## MoN₃Ta₂ [R32], uniaxially strained by +1% along [0001]
PET-MAD-S 1.6 (machine-learned potential) results
energy relative to the unstrained cell: 1.573 meV/atom
uniaxial stress, positive in tension: 4.695 GPa

## In₂Se₄Zn [P4̄2m], +2% biaxial strain parallel to (001)
PBEsol results
remark: without LO-TO splitting
top optical phonon: 206 cm-1

## Ca4AuCu [I422]
SevenNet-0 (machine-learned potential) results
remark: without LO-TO splitting
top optical phonon: 159 cm-1

## sphalerite TeZn
PBEsol results
mean lattice thermal conductivity at 300 K: 22.72 W/(m K)
mean lattice thermal conductivity at 300 K with a single isotope of each element: 23.99 W/(m K)
expt.: thermal conductivity 0.18 W/(cm K), or 18 W/(m K) (cubic, 300 K)

## NiRu [Pm-3m], on the lattice of NiMn
r2SCAN results
net moment: 0.00 μB/atom

## MoSe₆TaV₂ [R3], under 5 GPa
r2SCAN results
remark: doubtful
volume: 19.8 Å³/atom

## Ru₃Si₄W [R3]
BEEF-vdW results
volume: 13.6 Å³/atom

## Ag₂Au₂In [C2/m]
r2SCAN results
electron-phonon coupling constant λ: 0.360
electrons' mean free path at 300 K: 15.53 nm

## Al₂GaW [I4/mmm]
HSE06 results
lowest optical phonon at the zone centre (negative if imaginary): 137.5 cm⁻¹

## BiMg₂SbSr [Cmcm]
SCAN+rVV10 results
remark: doubtful: the gap is so narrow that the bands may be inverted
hole mass (harmonic mean over directions): 0.271 m_e

## C₃GeSi [Cm]
HSE06 results
calculated band gap: 1.49 eV

## ordered In₀.₅Ga₀.₅S₀.₇₅Se₀.₂₅ [Cm]
SevenNet-0+D3(BJ) (machine-learned potential) results
lowest optical phonon at the zone centre (negative if imaginary): 32.76 cm⁻¹

## Ba₃In₂O₅Se [P4/mmm]
HSE12s results
lowest optical phonon at the zone centre (negative if imaginary): 49.22 cm⁻¹

## Al₂CoNi₂Rh₃ [Fmmm]
N12 results
density of states within about 0.4 eV of the Fermi level: 1.005 states/eV per atom
spin polarisation near the Fermi level: -21.10 %
largest spin moment on one atom: 1.212 μB

## Pb₃Se₃SnTe [R3m]
GFN1-xTB (tight binding) results
lowest optical phonon at the zone centre (negative if imaginary): 39.21 cm⁻¹

## Sb2Se2Te [R-3m], -1% uniaxial strain along [0001]
rev-vdW-DF2 results
volume: 28.8 Å³/atom
expt.: unstrained Sb2Se2Te (R3m): volume 28.79 Å³/atom (diffraction)

## AlCdGaSSe₃ [P1], +1% biaxial strain parallel to (001)
HSE12 results
lowest optical phonon at the zone centre (negative if imaginary): 67.31 cm⁻¹

## Ga₃Hf₂Ir₃Mg₃Ti [Imm2], +3.6% biaxial strain parallel to (001)
PET-OMAD-S (machine-learned potential) results
energy relative to the unstrained cell: 9.958 meV/atom
mean in-plane stress, positive in tension: 3.235 GPa

## Br₃Ru [C2/m]
r2SCAN+rVV10 results
volume: 25.8 Å³/atom
expt.: Br3Ru (P63/mcm): volume 26.69 Å³/atom (293 K, diffraction)

## Ag₅Zr [P4/mmm]
LDA results
density of states within about 0.4 eV of the Fermi level: 0.468 states/eV per atom

## Nb₅Re [P4/mmm]
PBEsol+DMFT results
calculated band gap: 0.00 eV

## In₄NP₃ [Amm2]
PET-MAD-S 1.6 (machine-learned potential) results
remark: without LO-TO splitting
top optical phonon: 449 cm-1

## CoPtCu [Imm2]
OFR2 results
net moment: 0.73 μB/atom

## CaCoO₆Pt [P312], cell parameters taken from CaIrPtO₆
HSE06 results
remark: doubtful: the run may have ended in a false, metastable or unconverged electronic or spin state
calculated band gap: 0.00 eV

## Li2HgBr2I2 [P1]
r2SCAN results
lowest optical phonon at the zone centre (negative if imaginary): 31.94 cm⁻¹

## Zr2PtH2 [I4/mmm]
PBEsol results
elastic constant C33: 232.7 GPa
elastic constant C44: 52.48 GPa
Drude plasma energy (mean over directions): 5.290 eV
Drude plasma energy (in the basal plane): 5.624 eV
Drude plasma energy (along c): 4.549 eV
resistivity times mean free path, ρλ (mean over directions): 8.311 10⁻¹⁶ Ω m²

## Br₂CsI [P6₃/mmc]
HSE06 results
calculated smallest direct gap: 3.232 eV
hole mass (harmonic mean over directions): 2.177 m_e

## SiTaZr [I4/mmm], [001], [100] shear strain component = +1.5%
PBEsol results
remark: without LO-TO splitting
top optical phonon: 355 cm-1

## CuFeO₆Sr₂ [R3̄]
MVS results
calculated band gap: 0.00 eV

## ordered Ga₀.₅In₀.₅S [R3m]
SCAN results
hole mass (harmonic mean over directions): 0.438 m_e

## Nb2VC3 [P-3m1]
mBEEF results
volume: 10.3 Å³/atom

## MgGa2Al2 [I4/mmm]
AM05 results
density of states within about 0.2 eV of the Fermi level: 0.305 states/eV per atom